DFT results

Compound & Symmetry & System & Method & Remark & Result & measured \\
\hline
tetragonal ordered Hf$_{0.5}$Zr$_{0.5}$IrSb & P$\bar{4}$m2, #115 & - & Meep, on r²SCAN with the gap of HSE06 & - & wire-grid PER at 365 nm 53.5 dB; wire grid polarizer transmission (365 nm) 44 % & - \\
cubic FeAl$_3$N$_4$ & P$\bar{4}$3m, #215 & - & r2SCAN & - & enthalpy of formation -1.17 eV/atom & - \\
monoclinic Mg$_2$TaN$_3$ & C2/m, #12 & - & r2SCAN & - & net magnetization 0.00 μB per atom & - \\
rhombohedral YInO$_2$ & R3m, #160 & - & HSE06 & or more & largest principal hole effective mass (HSE06) 50 mₑ & - \\
tetragonal ordered Cd$_{0.5}$Zn$_{0.5}$SiP$_2$ & I$\bar{4}$, #82 & - & r²SCANh & - & calculated VBM–CBM gap 2.18 eV & - \\
monoclinic Li$_4$CrVO$_6$ & C2, #5 & - & r²SCAN+U & - & K$_0$ 132 GPa & - \\
trigonal MnCo$_2$Al$_3$ & P$\bar{3}$m1, #164 & - & r2SCAN & - & ferromagnetic stabilization energy relative to the lowest competing magnetic order 9 meV per magnetic atom & - \\
monoclinic Cs$_2$BeGeTe$_4$ & Cc, #9 & (010) face & r²SCAN+rVV10 & - & E$_{surf}$ 0.30 J/m2 & - \\
CuAu-ordered In$_{0.5}$Ga$_{0.5}$P & - & temperature: 300 & r²SCAN+rVV10 & - & c-axis κ$_{lat}$ at room temperature from first-principles Boltzmann transport (r²SCAN) 50.80 W/m·K; isotope effect P = κ$_{pure}$/κ$_{nat}$ − 1 on the lattice thermal conductivity at room temperature in vdW-corrected r2SCAN 3.7 % & - \\
monoclinic AlHfBO$_5$ & C2/c, #15 & - & r2SCAN & - & V/N 8.9 Å³ per atom & - \\
rhombohedral ScZrCN & R3m, #160 & - & r2SCAN & - & room-temperature resistivity 44.5 micro-ohm cm & - \\
LiW2O4I2Br3 & C2/c & - & r²SCAN+rVV10 & - & V/N 23.5 Å³ per atom & - \\
tetragonal Ba$_2$Ti$_3$Nb$_5$O$_{12}$ & P4mm, #99 & - & r2SCAN & - & net magnetization 0.00 μB per atom & - \\
rhombohedral AuSiAs & R$\bar{3}$, #148 & temperature: 600, bands: hse06, doping: 21 & Boltzmann transport with scattering in proportion to the density of states (r²SCAN's bands fitted to HSE06's, with spin-orbit coupling) & - & thermopower at 600 K for electron doping of 10²¹ cm⁻³ in the DOS scattering model -16 μV/K; S (p-type, 10²¹ cm⁻³, 600 K, 1/τ ∝ DOS) 26 μV/K & - \\
hexagonal PbCO$_3$ & P6$_3$mc, #186 & - & rev-vdW-DF2 & - & net magnetization 0.00 μB per atom & - \\
hexagonal LiHg$_2$ & P6$_2$22, #180 & - & r2SCAN & - & K$_0$ 34 GPa & - \\
orthorhombic LaScTe$_3$ & Pnma, #62 & - & r2SCAN & - & V/N 32.1 Å³ per atom & - \\
monoclinic PbSe$_4$ & P2$_1$, #4 & (001) face & r²SCAN+rVV10 & - & ionisation energy 5.11 eV & - \\
orthorhombic V$_2$BeSi$_3$ & C222$_1$, #20 & (110) face & r2SCAN & - & E$_{surf}$ 2.24 J/m2 & - \\
trigonal Nb$_2$N & P$\bar{3}$m1, #164 & spin-orbit: if heavy & r2SCAN & - & electrical resistivity of a square nanowire 8 nm wide at room temperature (r2SCAN, with any SOC correction) 27.1 micro-ohm cm & - \\
tetragonal HgIn$_2$Te$_4$ & P$\bar{4}$2m, #111 & temperature: 600, bands: hse06, carriers: holes, doping: 19 & strained cells' levels (r²SCAN, without spin-orbit coupling) & - & deformation potential constant for holes 1.5 eV & - \\
orthorhombic Pt$_3$Sn$_2$Sb & Cmcm, #63 & - & r²SCAN+rVV10 & - & net magnetization 0.00 μB per atom & - \\
AuCu3-type LaSn$_3$ & - & - & r²SCAN+rVV10 & - & K$_0$ 62 GPa & bulk modulus 51.5 GPa (295 K, from elastic constants of the neutron phonon dispersion) \\
chalcopyrite CuAlSe$_2$ & - & - & HSE06 & - & V/N 21.9 Å³ per atom & volume 21.54 Å³/atom (diffraction) \\
Cr4AlB4 & Immm & - & PBEsol & - & V/N 8.8 Å³ per atom & - \\
tetragonal Pb$_2$TiVO$_6$ & I4mm, #107 & - & r2SCAN & - & theoretical density 7.52 g/cm³; energy relative to competing phases 14 meV atom⁻¹; cohesive energy of the solid 5.54 eV/atom & - \\
orthorhombic Ta$_3$W$_2$B$_{12}$ & Immm, #71 & - & r2SCAN & - & net magnetization 0.00 μB per atom & - \\
tetragonal Lu$_2$Si$_2$O$_7$ & P4$_1$2$_1$2, #92 & - & HSE06 & - & calculated VBM–CBM gap 7.00 eV & Lu2Si2O7 (C2/m): optical gap 7.15 eV (10 K, exciton peak in synchrotron VUV luminescence excitation) \\
cubic NaLiPdH$_6$ & F$\bar{4}$3m, #216 & - & r²SCAN+rVV10 & - & net magnetization 0.00 μB per atom & - \\
orthorhombic Sc$_5$Si$_2$S$_3$ & Pmmn, #59 & - & r2SCAN & - & electrical resistivity due to phonon scattering at room temperature in the direction of highest conductivity (r²SCAN plus any spin-orbit coupling correction) 32.39 micro-ohm cm & - \\
tetragonal ordered Mg$_{0.25}$Hg$_{0.25}$Cd$_{0.5}$Se & I$\bar{4}$2m, #121 & - & phonons at Γ and the response to a field (r²SCAN+rVV10) & - & total (electronic + ionic) dielectric constant passed to AMSET 11.1; effective polar-mode energy E$_{po}$ 19 meV & - \\
Tl3VO4 & P63 & - & r2SCAN & - & V/N 21.5 Å³ per atom & - \\